Calculated properties

Q: What does r2SCAN+U give for Mn3B7O13F (R3c)?
A: The volume is 9.6 Å³ per atom.

Task: estimate the DFT (r2SCAN) result for tetragonal WCoPt2 (I4/mmm, no. 139).
Answer: volume 14.2 Å³ per atom

Task: estimate the DFT (r2SCAN) result for tetragonal VW8 (I4/mmm, no. 139).
Answer: volume 15.6 Å³ per atom

Q: What does r2SCAN+rVV10 give for monoclinic CrV2Te2Se4 (Pc, no. 7)?
A: The volume is 22.2 Å³ per atom.

Q: What does r2SCAN+U give for triclinic AlTi2VO6 (P1, no. 1)?
A: The volume is 10.0 Å³ per atom.

Q: What does DFT (r2SCAN) give for ZnIn6Bi (C2/m)?
A: The volume is 26.1 Å³ per atom.

Q: What does r2SCAN+rVV10 give for monoclinic La4Bi3N2 (C2/m, no. 12)?
A: The volume is 30.3 Å³ per atom.

Q: What does DFT (r2SCAN) give for monoclinic La2B3C2 (P2/m, no. 10)?
A: The volume is 14.9 Å³ per atom.

Task: estimate the DFT (r2SCAN) result for rhombohedral Rb2CaZn3F12 (R-3m, no. 166).
Answer: volume 15.4 Å³ per atom

Q: What does DFT (r2SCAN) give for tetragonal Nb5H4 (I4/m, no. 87)?
A: The volume is 11.3 Å³ per atom.

Q: What does DFT (r2SCAN) give for Ca3Ir2Zn9 (Immm)?
A: The volume is 17.8 Å³ per atom.

Task: estimate the DFT (r2SCAN) result for rhombohedral Cs3Y2(NH2)9 (R-3c, no. 167).
Answer: volume 12.2 Å³ per atom

Task: estimate the r2SCAN+U result for monoclinic Sr5Fe4WO15 (C2/m, no. 12).
Answer: volume 11.9 Å³ per atom

Q: What does r2SCAN+rVV10 give for monoclinic Na2Pb2USe6 (C2/m, no. 12)?
A: The volume is 28.4 Å³ per atom.

Q: What does DFT (r2SCAN) give for tetragonal CaLaAu (I4mm, no. 107)?
A: The volume is 31.1 Å³ per atom.

Task: estimate the r2SCAN+rVV10 result for monoclinic Hg2SBrCl (C2/m, no. 12).
Answer: volume 28.1 Å³ per atom

Task: estimate the r2SCAN+U result for Bi2CuVO7 (P-1).
Answer: volume 13.7 Å³ per atom

Q: What does DFT (r2SCAN) give for monoclinic RhIr2Pt2 (C2/m, no. 12)?
A: The volume is 14.5 Å³ per atom.

Q: What does DFT (r2SCAN) give for Zr2Au6Al (C2/m)?
A: The volume is 18.2 Å³ per atom.

Q: What does DFT (r2SCAN) give for tetragonal Pt5InGa (P4/mmm, no. 123)?
A: The volume is 16.4 Å³ per atom.

Task: estimate the DFT (r2SCAN) result for orthorhombic Sc6Fe2Ga (Immm, no. 71).
Answer: volume 20.1 Å³ per atom

Task: estimate the DFT (r2SCAN) result for orthorhombic KB3N2H12 (Cmcm, no. 63).
Answer: volume 9.9 Å³ per atom
When it is measured, the volume is 9.32 Å³/atom (298 K, diffraction).

Task: estimate the DFT (r2SCAN) result for orthorhombic Sr6Ni2Ag (Immm, no. 71).
Answer: volume 35.0 Å³ per atom

Q: What does DFT (r2SCAN) give for triclinic Sr4Bi3F17 (P1, no. 1)?
A: The volume is 14.3 Å³ per atom.